1. half-Heusler HfPtSn: PBE theoretical direct band gap 1.848 eV
2. LiGeNO [Pca21]: HSE06@PBE theoretical direct band gap 5.019 eV
3. LaScO3 [R-3c], pressure: 2 GPa: LDA theoretical direct band gap 4.016 eV [measured: LaScO3 (Pnma) at ambient pressure: band gap 6.0 eV (onset of optical conductivity)]
4. Cd2HfSnO6 [I4/m]: PBE theoretical direct band gap 1.117 eV
5. HfSnSi2O8 [I-4m2]: PBE0@PBE theoretical direct band gap 5.145 eV
6. HgF [I4/mmm]: LDA theoretical direct band gap 2.338 eV
7. SiGeO4 [P21], +3% biaxial strain in the (001) plane, other dimensions held: PBE theoretical direct band gap 4.217 eV
8. BaSrZr2O6 [Amm2], +3.6% biaxial strain in the (001) plane, other dimensions held: r2SCAN theoretical direct band gap 3.891 eV
9. SnGeSSe [P21/m], (001) in-plane biaxial strain of -1%: optB88-vdW theoretical direct band gap 0.903 eV
10. calcite (CaCO3), (0001) in-plane biaxial strain of -0.8%: r2SCAN theoretical direct band gap 5.808 eV
11. hexagonal Rb3Sb [P63/mmc]: r2SCAN theoretical direct band gap 0.572 eV [measured: Rb3Sb (β, Fm-3m): band gap 1.0 eV]
12. ScGa2AlO6 [Cm]: HSEsol theoretical direct band gap 5.300 eV